r2SCAN meta-GGA run on TiRh6Ir3 (space group C2/m) finished: V/N = 14.0 Å3/atom
r²SCAN+rVV10 run on Cs2NbO3Cl (space group P4mm) finished: V/N = 22.0 Å3/atom
r2SCAN meta-GGA run on BiPt2Te3 (space group P3m1) finished: V/N = 26.0 Å3/atom
r²SCAN+rVV10 run on Ra2CaCl6 (space group P-62m) finished: V/N = 27.6 Å3/atom
r²SCAN+rVV10 run on K3InP2 (space group Ibam) finished: V/N = 30.8 Å3/atom
HSE06 hybrid DFT run on SnSO4 (space group Pnma) finished: V/N = 17.3 Å3/atom
r²SCAN+rVV10 run on PtIn (space group P6/mmm) finished: V/N = 20.3 Å3/atom
PBE+D3 run on HCl (space group P6_3/m) finished: V/N = 20.4 Å3/atom; vs experimental value: HCl (Cmc21): volume = 19.77 Å³/atom (diffraction)
r²SCAN+rVV10 run on Sr3NbAs3O (space group Pnma) finished: V/N = 27.6 Å3/atom
r2SCAN meta-GGA run on ZrH3 (space group Pm-3n) finished: V/N = 7.1 Å3/atom
GGA-PBEsol run on BaCu2Si (space group R-3m) finished: V/N = 20.6 Å3/atom
r2SCAN meta-GGA run on Li6Rh7Al16 (space group Fm-3m) finished: V/N = 15.4 Å3/atom